Calculations on VO2 (Pnma) with PW91 yield a theoretical energy gap of 0.0 eV. Experiment gives VO2 (phase not stated) a band gap of 0.6 eV (insulating phase).
With HSE06@PBE, we obtain for ordered Cd0.75Mg0.25Se0.75Te0.25 (P3m1) (+1.5% [11-20] uniaxial strain, lateral dimensions fixed) a theoretical energy gap of 1.4 eV.
With LDA, we obtain for Mo2F5 (C2/c) (on the lattice of Cr2F5) a theoretical energy gap of 0.0 eV.
With WC, we obtain for Pb2CuO3 (Immm) a theoretical energy gap of 0.0 eV.
With GW (G0W0 from LDA), we obtain for InNbO4 (Cmmm) a theoretical energy gap of 3.5 eV.
With HSE06@PBE, we obtain for In2GaP3 (Imm2) (uniaxially strained by -2.4% along [001]) a theoretical energy gap of 1.6 eV.
Calculations on Co2SiO4 (Fd-3m) (+3% equibiaxial strain in (001)) with LDA yield a theoretical energy gap of 0.0 eV.
With HSE, we obtain for an atomically thin sheet of ordered Sn0.5Si0.5S0.5Se1.5 (biaxial in-plane strain ε = -1.2%) a theoretical energy gap of 0.6 eV.
With GGA-PBEsol, we obtain for PdSeS (Pca21) ([010]–[001] shear strain: +2.25%) a theoretical energy gap of 0.0 eV. In experiments on unstrained PdSeS (alloy, Pbca), the band gap is 0.65 eV.
Calculations on Fe3SSe2 (P4/nmm) (+0.8% equibiaxial strain in (001)) with rev-vdW-DF2 yield a theoretical energy gap of 0.0 eV.
With HSE06@PBE, we obtain for a sheet of CdPb3O4 a theoretical energy gap of 3.2 eV.
Calculations on MgAgZnSb (F-43m) with GGA-PBEsol yield a theoretical energy gap of 0.0 eV.